First-principles data

According to DFT-r2SCAN, Ge₃Si₂C (P3m1) (+3% uniaxial strain along [0001]) has a DOS within ~0.4 eV of EF of 0.134 states/eV per atom, a total energy per atom referenced to zero strain of 11.58 meV per atom and a uniaxial stress (tension positive) of 6.644 GPa.
At the DFT (LDA) level, CsSrCaO₆Br (R3) (on the lattice of CsSrCaO6I) (remark: doubtful) shows an orientationally averaged effective hole mass (harmonic average) of 4.275 m0.
At the rVV10 level, C₃H₃IO₂ (Cmce) shows an electron effective mass of 2.01 m0.
In experiments on SiO2 (P41212), the highest zone-centre phonon is 1196 cm⁻¹ (powder, infrared spectroscopy). At the DFT-PBEsol level, α-cristobalite SiO₂ (remark: without LO-TO splitting) shows a highest Γ-point phonon frequency of 1184 cm^-1.
At the r²SCAN+rVV10 level, Ti₃Mo₂ (R-3m) shows a DOS within ~0.2 eV of EF of 1.176 states/eV per atom.
According to DFT-r2SCAN, BaCaZr2O6 (P4/mmm) has a heat of formation of -3.55 eV/atom.
According to r²SCAN+rVV10, Mg3Y2Lu2Co2 (Pm) (remark: doubtful: it includes the strain energy of another functional's geometry) has a relative energy E_rel (reference: P2/m ordering) of -7.128 meV per atom.
According to r²SCAN+D3(BJ), gamma-SeO₂ (-3% biaxial strain in the (001) plane, other dimensions held) has an average nearest-neighbor distance of 1.691 Å, a shortest center-to-vertex distance in the O coordination polyhedron of 1.637 Å and a maximum first-shell O–neighbour separation r_max of 1.799 Å.
At the DFT-PBEsol level, Ba₂TiRuO₆ (P4/mmm) shows a mean atomic volume of 12.5 Å^3/atom.
According to PET-OMat-S (machine-learned potential), GaBi (I4/m) (at 3 GPa) has a mean atomic volume of 25.5 Å^3/atom.
At the vdW-DF level, HfCdMg₂ (P4/mmm) shows a theoretical energy band gap of 0.00 eV.
According to DFT-r2SCAN, Pd₇Pb (Fm-3m) has a mean atomic volume of 15.9 Å^3/atom.
At the DFT-PBEsol level, La₃Ni₂C₆ (I4/mmm) (remark: without LO-TO splitting) shows a highest Γ-point phonon frequency of 655 cm^-1.
At the DFT-PBEsol level, Li₃YSb₂ (P-3m1) shows a heat of formation of -0.86 eV/atom.
According to HSEsol, ZrCo₅ (P6/mmm) (remark: doubtful: the run may have ended in a false, metastable or unconverged electronic or spin state) has a lowest ω_opt(Γ) (< 0 if imaginary) of -560.9 cm^-1.
According to DFT-HSE06, HfTaSnS₆ (Cm) (remark: doubtful: it includes the strain energy of another functional's geometry) has a heat of formation of -1.05 eV/atom.